Simulation summary

Experiment gives TaGe2 (P6222) a volume of 15.79 Å³/atom (diffraction). We ran PET-OMAD-S (machine-learned potential) on TaGe2 [Fddd] and found that its volume is 16 Å^3/atom.
When Cd₃S₂Se [P3m1] is calculated with BLYP (remark: doubtful: it includes the strain energy of another functional's geometry), the formation energy from the elements is -0.8 eV per atom.
We ran PET-MAD-S 1.6 (machine-learned potential) on InAl₂ [Immm] and found that its formation energy from the elements is 0.1 eV per atom.
When SnSi3C2Ge2 [Amm2] (at 3 GPa) is calculated with SCAN, the volume is 16 Å^3/atom.
When Cr₃MnGaIn [P4mm] is calculated with r2SCAN, the volume is 13 Å^3/atom.
We ran r2SCAN+rVV10 on PtSnWS₆ [P3m1] and found that its DOS within ~0.2 eV of EF is 0.158 states/eV per atom.
In the lab, unstrained InAs (zincblende, F-43m) shows a density of 5.67 g/cm³ (300 K). When InAs ((001) biaxial strain, ε = -0.8%) is calculated with PBE, the density is 5.354 g/cc, the average nearest-neighbor distance is 2.674 angstrom, the shortest As nearest-neighbour distance is 2.674 angstrom, the d_max from As to its first coordination shell is 2.674 angstrom and the out-of-plane strain normal to (001) is 0.853 %.
When CsCl-type ThBi is calculated with r2SCAN+D3(BJ)-ATM, the DOS within ~0.2 eV of EF is 0.990 states/eV per atom and the mean Fermi velocity ⟨vF⟩ is 4.059 10⁵ m/s.
When Zr₂Si₂SO₇ [Cm] is calculated with LDA, the electron effective mass is 1.73 m_0.
When SnSi3Ge4 [Amm2] (-3% biaxial strain in the (001) plane, other dimensions held) is calculated with CHGNet 0.3.0 (machine-learned potential), the frequency of the lowest Γ-point optical mode (negative values denote imaginary frequencies) is 26.54 cm^-1.
When V3Cr3Ga2 [Pmm2] (+1.12% shear strain between [001] and [010]) is calculated with PET-OMat-S (machine-learned potential), the energy relative to the unstrained structure is 0.422 meV/atom and the shear stress is 0.865 GPa.
When RuRh₂Ni [P3m1] is calculated with MACE-MPA-0 (machine-learned potential), the second-order elastic constant C44 is 99.51 GPa, the VRH Poisson's ratio is 0.300, the polycrystalline longitudinal sound velocity is 6.074 km s⁻¹, the vt (polycrystal) is 3.249 km s⁻¹ and the θD from elastic constants is 455.8 K.
When Nb₃MoRu₅Co₃ [Pmm2] (uniaxial strain ∥ [001]: +2%, transverse dimensions constant) is calculated with PBE, the average nearest-neighbor distance is 2.656 angstrom, the shortest Nb nearest-neighbour distance is 2.592 angstrom and the d_max from Nb to its first coordination shell is 2.965 angstrom.
When InGaP₂ [P3m1] is calculated with PBEsol, the density is 4.508 g/cc, the average nearest-neighbor distance is 2.419 angstrom, the unit-cell edge length a is 3.987 angstrom, the c-axis length is 13.19 angstrom and the mean distance between the phosphorus site and the 4 closest atoms is 2.454 angstrom.
We ran SevenNet-0 (machine-learned potential) on Ti2MoN3 [P-3m1] and found that its second-order elastic constant C44 is 125.7 GPa.
When TiMo [Pm-3m] is calculated with MS2, the theoretical energy band gap is 0.0 eV.